{"compound": "lithium chromate", "space_group": "R3̄", "method": "r2SCAN+U", "magnetic moment per atom [μB/atom]": 0.00}
{"compound": "CuAuF5", "space_group": "P-1", "method": "r2SCAN+U", "average volume per atom [Å³/atom]": 13.7, "experimental value": "volume = 13.74 Å³/atom (diffraction)"}
{"compound": "MgBe₂Te₃", "space_group": "Cmc2₁", "method": "derived from diffusion Monte Carlo on cohesion (with LDA's fixed nodes) and from the RPA on formation and cohesion (on r2SCAN's orbitals)", "cohesive-energy deficit in the random-phase approximation (RPA) [eV/atom]": 0.17}
{"compound": "2H delafossite YCuO₂", "method": "r2SCAN+U+rVV10", "bulk elastic modulus [GPa]": 129}
{"compound": "Fe₁₃Ti₇O₃₀", "space_group": "P1", "system": "element: Fe", "method": "PBEsol+U+V", "average Hubbard interaction ⟨U⟩ by the linear-response (LR) method [eV]": 7.04, "average metal–ligand intersite Hubbard V from linear response [eV]": 1.03, "fraction of d character at the top of the valence band in PBEsol+U+V [%]": 45}
{"compound": "barium arsenate(0001) surface", "space_group": "R3̄m", "method": "r²SCAN", "γ_surf [J/m²]": 0.51}
{"compound": "C14 Laves phase ZrFe₂(112̄0) surface", "method": "r²SCAN", "γ_surf [J/m²]": 2.48}
{"compound": "Ca4Fe9O17", "space_group": "P1", "method": "r2SCAN+U", "average volume per atom [Å³/atom]": 11.9}